LiC2O2 (space group C2/m), (010)-plane biaxial strain: +1% | DFT-PBEsol | energy relative to the unstrained cell 0.656 meV/atom | mean in-plane stress, positive in tension 0.933 GPa
Ta3ZrW2 (space group P4/mmm), under uniaxial strain of +3% in the [001] direction, other dimensions fixed | DFT-PBEsol | density of states within about 0.2 eV of the Fermi level 0.977 states/eV per atom | energy relative to the unstrained cell 13.29 meV/atom | uniaxial stress, positive in tension 7.792 GPa
RbInAsH (space group P3m1) | WC | volume 26 Å³ per atom
Na3CrH6 (space group R-3) | PET-OMat-S (machine-learned potential) (remark: doubtful: the cell is unstable against strain in DFT) | elastic constant C11 54.26 GPa | elastic constant C12 27.78 GPa | elastic constant C13 16.71 GPa | elastic constant C33 61.22 GPa | elastic constant C44 2.17 GPa
ZrCuIn2 (space group P4/mmm), on the lattice of ZrAgIn2 | MACE-MPA-0 (machine-learned potential) (remark: without LO-TO splitting) | top optical phonon 163 cm⁻¹
Ca2CdTeO6 (space group R3) | DFT-PBEsol | calculated smallest direct gap 2.181 eV [experiment: Ca2CdTeO6 (P21/c): band gap = 3.9 eV (powder, diffuse reflectance)]
ordered AlP0.8As0.2 (space group I-4m2) | PET-OMAD-S+D3(BJ) (machine-learned potential) | bulk modulus 84 GPa
Li2HgSiSe2Te2 (space group Fmm2), strained +3.6% in shear between [010] and [100] | DFT-r2SCAN (remark: without LO-TO splitting) | top optical phonon 403 cm⁻¹
La2YSn (space group P4/mmm) | PET-OMAD-S (machine-learned potential) | volume 29 Å³ per atom
PtAg (space group P-6m2) | SevenNet-0 (machine-learned potential) | volume 17 Å³ per atom
wurtzite BeS (space group P63mc), at 4 GPa | PBEsol on HSE06 bands + SOC | hole mobility at 300 K (mean over directions) 194.1 cm²/(V s) | hole mobility at 300 K (in the basal plane) 221.1 cm²/(V s) | hole mobility at 300 K (along c) 139.9 cm²/(V s)
TiO2 (space group I4/m), cell parameters taken from GeO2 | DFT-HSE06 | calculated band gap 4.3 eV [experiment: unstrained TiO2 (phase not stated): band gap = 3.0 eV (298 K)]
Ga2Al2BP5 (space group R3m) | DFT-HSE06 | volume 19 Å³ per atom
ordered Hf0.5Zr0.5Si0.5Ge0.5O4 (space group I-4m2) | r2SCAN+D3(BJ)-ATM | mean electronic relative permittivity 3.924 | long-wavelength refractive index (mean over directions) 1.981 | birefringence (extraordinary less ordinary index) 0.072
AuAg4 (space group I4/m), P = 10 GPa | DFT-HSE06 | density of states within about 0.2 eV of the Fermi level 0.204 states/eV per atom
YSi2 (space group P6/mmm), +2.4% strain applied along the [1-100] axis | SevenNet-0 (machine-learned potential) | lowest optical phonon at the zone centre (negative if imaginary) -51.19 cm⁻¹